We ran DFT (r2SCAN) on Pb<sub>3</sub>TlCa<sub>4</sub> [P4/mmm] and found that its photon-energy span of the hyperbolic band is 0.00 eV, its C* (CIE L*C*h) is 28, its L* is 85, its a* (redness/greenness) is 2, its b* (yellowness/blueness) is 28 and its minimum plasma frequency over polarization directions is 3.66 eV.
We ran DFT (r2SCAN) on PdLa [Pm-3m] and found that its shear modulus is 15 GPa and its Young's modulus (Y) is 43 GPa.
When ordered NaIn<sub>0.5</sub>Ga<sub>0.5</sub>Sn<sub>2</sub> [I-42d] is calculated with DFT (r2SCAN), the heat of formation is -0.21 eV per atom.
When Be<sub>2</sub>Mg<sub>3</sub>O<sub>2</sub>N<sub>2</sub> [R-3m] is calculated with hybrid DFT (HSE06), the theoretical bandgap is 5.12 eV.
When SiAs<sub>12</sub>O<sub>20</sub> [I-4] is calculated with HSEsol, the heat of formation is -1.38 eV per atom.
We ran r2SCAN+rVV10 on LaTl<sub>3</sub>S<sub>3</sub>(001) [P2<sub>1</sub>/m] and found that its IP is 4.97 eV.
When Al<sub>4</sub>Mg<sub>3</sub>C<sub>4</sub>S [R-3m] is calculated with DFT (r2SCAN), the volume is 12.3 Å³/atom.
When Sc<sub>4</sub>PdCdNa<sub>8</sub>O<sub>12</sub> [P-1] is calculated with r2SCAN+rVV10, the heat of formation is -2.44 eV per atom.
We ran r2SCAN with the gap of HSE06, with independent particles on Nb<sub>2</sub>LaBaO<sub>3</sub>N<sub>3</sub> [Pc] and found that its highest principal refractive index n<sub>max</sub> (633 nm) is 2.84.
We ran rev-vdW-DF2 on Bi2Sb2C3H6Te5Cl2 [P1] and found that its volume is 22.5 Å³/atom.
When AlCuNi<sub>2</sub> [I4/mmm] is calculated with DFT (r2SCAN), the heat of formation is -0.38 eV per atom. Measurements on AlCuNi2 (alloy, Pm-3m) find a formation enthalpy of -155.6 kJ/mol, or -0.4032 eV/atom (high-temperature direct reaction calorimetry).
We ran r2SCAN+rVV10 on MgGeTe<sub>2</sub> [R-3m] and found that its heat of formation is -0.47 eV per atom.